| Crystal | Symmetry | experiment | Method | Volume [Å³/atom] |
|---|---|---|---|---|
| Li5Mn2BiN2 | No. 63 | - | r2SCAN | 15.4 |
| KZnAs | No. 194 | volume 26.43 Å³/atom (diffraction) | HSEsol | 25.8 |
| Sr3Cu2Cr2O5S2 | I4/mmm | - | r2SCAN | 14.1 |
| AgFe2AsO6 | No. 5 | - | PBE | 16.5 |
| SrSbF5 | No. 57 | volume 15.55 Å³/atom (diffraction) | r2SCAN | 15.5 |
| Ba2ZnBr4F2 | No. 6 | - | r2SCAN | 26.9 |
| SnS2 | I-42d | - | r2SCAN | 28.9 |
| GdPd2Ga3 | No. 191 | - | r2SCAN | 17.4 |
| Li4Cu6PS5 | No. 187 | - | r2SCAN | 15.6 |
| MgAl2Si2 | P-3m1 | - | r2SCAN | 19.1 |
| CaNi4Ge3 | P4/mmm | - | r2SCAN | 15.0 |
| elpasolite Cs2NaLuF6 | - | - | r2SCAN | 18.1 |